DFT results

When wurtzite MgSe (P6₃mc, no. 186) is calculated with GGA-PBEsol, the elastic modulus C33 is 67.97 GPa, the elastic modulus C44 is 13.66 GPa, the Poisson's ratio from the Hill-averaged bulk and shear moduli is 0.363, the longitudinal acoustic velocity (polycrystalline average) is 4.526 km/s, the transverse acoustic velocity vT in polycrystalline form is 2.098 km/s and the Debye temperature ΘD from the average sound velocity is 237.0 K.
We ran GW (G0W0 from PBE) on Al5InN6 (P4/mmm) and found that its calculated energy band gap is 3.52 eV.
When rutile-type ZrO₂ (+2.4% biaxial strain in the (001) plane) is calculated with GGA-PBEsol, the unit-cell edge length a is 4.970 Å, the c is 3.197 Å, the ρ_calc is 5.182 g/cm³, the mean nearest-neighbor separation is 2.103 Å, the shortest center-to-vertex distance in the O coordination polyhedron is 2.103 Å and the distance from oxygen to the furthest atom in its first coordination sphere is 2.148 Å. Experiment gives unstrained ZrO2 (phase not stated) a density of 6.1 g/cm³ (ceramic, hot isostatically pressed).
We ran revPBE+D3(BJ) on 1T-SnSe₂ (+1.2% biaxial strain in the (0001) plane) and found that its calculated energy band gap is 0.15 eV. In the lab, unstrained SnSe2 (CdI2 type (C6), P-3m1) shows a band gap of 1.0 eV (indirect).
We ran r2SCAN+rVV10 on TiMo₂Co₂Si₃ (Cmcm, no. 63) (at 4 GPa) and found that its V/N is 12.7 Å^3/atom.
When Mo2TaN3 (P-3m1) (at 1.5 GPa) is calculated with GGA-PBE, the DOS within ~0.2 eV of EF is 0.515 states/eV per atom.
We ran GGA-PBEsol on Pb₂ZrRuO₆ (Fm-3m, no. 225) (at 8 GPa) and found that its DOS within ~0.2 eV of EF is 0.311 states/eV per atom, its spin polarization ratio near the Fermi energy is -64.03 % and its maximum site-projected spin moment is 1.002 Bohr magnetons.
When ordered Zr₀.₅Ti₀.₅O₂ (P-3m1, no. 164) is calculated with PBE+D3(BJ), the V/N is 12.9 Å^3/atom.
We ran r2SCAN meta-GGA on Ta5V3N8 (Fmm2) and found that its DOS within ~0.4 eV of EF is 0.092 states/eV per atom.
We ran GGA-PBEsol on Ge₃C (P-3m1, no. 164) (remark: doubtful: it includes the strain energy of another functional's geometry) and found that its formation enthalpy is 0.57 eV/atom.
When ordered Sn₀.₇₅Si₀.₂₅O₂ (R-3, no. 148) is calculated with rigid-ion Morse (force field) (remark: without LO-TO splitting), the ω_max(Γ) is 826 cm⁻¹.
When Cd2MgS3 (P3m1) (+2.4% biaxial strain in the (0001) plane) is calculated with PET-OMat-S (machine-learned potential), the E(ε) − E(0) is 8.307 meV per atom and the average in-plane stress (tensile positive) is 2.164 GPa.
We ran r2SCAN meta-GGA on Si9Ge3N16 (P1) and found that its frequency of the lowest Γ-point optical mode (negative values denote imaginary frequencies) is 159.3 cm⁻¹, its average high-frequency dielectric constant is 4.195 and its static refractive index n(0) averaged over directions is 2.048.
When Cu₂ScAlO₄ (C2/m, no. 12) is calculated with MACE-MPA-0 (machine-learned potential), the V/N is 11.7 Å^3/atom.
We ran rVV10 on PbGe (P6₃mc, no. 186) and found that its calculated energy band gap is 0.00 eV.
We ran GGA-PBE on YRe₂SiC (Cmcm, no. 63) (-1% biaxial strain in the (001) plane) and found that its V/N is 15.5 Å^3/atom.
We ran GGA-PBEsol on CoMnP (P-62m) (started as Amm2) and found that its V/N is 10.8 Å^3/atom. Experiment gives CoMnP (Pnma) a volume of 11.68 Å³/atom (diffraction).
When beta-SiC (+3% biaxial strain in the (111) plane) is calculated with GFN1-xTB (tight binding), the calculated energy band gap is 1.81 eV. Experimentally, unstrained SiC (F-43m) has a band gap of 2.3 eV.
When rhombohedral double perovskite Ba₂BiSbO₆ is calculated with GGA-PBE, the calculated lowest direct band-gap energy E_dir is 2.597 eV.
We ran GGA-PBEsol on Ni₄Pt₂Si₃ (Amm2, no. 38) (+1% uniaxial strain along [010]) and found that its DOS within ~0.2 eV of EF is 0.249 states/eV per atom.
When ordered Ga₀.₅Al₀.₅P (Cm, no. 8) (-1.5% uniaxial strain along [010]) is calculated with GGA-PBE, the V/N is 20.7 Å^3/atom.
When TiGaSb (Fdd2) (+1.5% shear strain between [001] and [010]) is calculated with MACE-MPA-0 (machine-learned potential), the E(ε) − E(0) is 0.358 meV per atom and the shearing stress (τ) is 0.424 GPa.
We ran GGA-PBE on Cu₂ZnSnSe₄ (I-42m, no. 121) (+4.5% biaxial strain in the (001) plane) and found that its unit-cell edge length a is 6.024 Å, its c is 10.87 Å, its ρ_calc is 5.282 g/cm³, its mean nearest-neighbor separation is 2.494 Å, its shortest center-to-vertex distance in the Zn coordination polyhedron is 2.544 Å and its distance from zinc to the furthest atom in its first coordination sphere is 2.544 Å. In the lab, unstrained Cu2ZnSnSe4 (stannite, I-42m) shows a density of 5.67 g/cm³ (298 K). In the lab, unstrained Cu2ZnSnSe4 (I-42m) shows a = 5.688, c = 11.338 Å (diffraction).
When ordered InSe₀.₇₅S₀.₂₅ (P3m1, no. 156) is calculated with PET-OMat-S+D3(BJ) (machine-learned potential), the frequency of the lowest Γ-point optical mode (negative values denote imaginary frequencies) is 19.16 cm⁻¹.